DFT results

As measured, NaLa2RuO6 (P21/c) has an ordered moment of 1.87 μB (for Ru, at 4 K, by neutron diffraction, on a powder). Within SCAN+rVV10, double perovskite NaLa2RuO6 (remark: not the ground state) is found to have a largest spin moment on one atom of 2.016 μB.
Within r²SCAN+rVV10, a 2D form of NbS2 (R-3m) (layer count 2) is found to have a density of states within about 0.2 eV of the Fermi level of 0.611 states/eV per atom.
Within r²SCAN+SOC, a neutral indium vacancy (V_In) (site 2 of 2) in AgCuIn4 (Cccm) (36-atom host supercell) is found to have a density of states within about 0.4 eV of the Fermi level of 0.339 states/eV per atom.
Within r²SCAN, a bismuth substitutional on tellurium (Bi_Te) in PdTe (R3m) (doped with 16.7% bismuth) is found to have a density of states within about 0.4 eV of the Fermi level of 0.376 states/eV per atom.
A neutral carbon interstitial (C_i) in Ti2WTa2C5 (R3m) (40-atom host supercell) was studied in GGA-PBEsol, where its density of states within about 0.4 eV of the Fermi level equals 0.269 states/eV per atom.
Within HISS, a (110) film of Ti2CO (about 8 Å thick, with V for the outermost Ti) (remark: doubtful: this k-mesh is coarse for a metal) is found to have a work function of 4.29 eV.
Within MACE-MPA-0 (machine-learned potential), W substituting for Mo (4-fold site) in MoRuCoSi3 (R3m) (1 in 6) is found to have a substitution energy of 0.21 eV.
Ag8PdZnAl2 (I4mm) (far pair) was studied in HISS (remark: doubtful: it includes the strain energy of another functional's geometry), where its interaction energy of the pair (negative for attraction) equals 0.168 eV.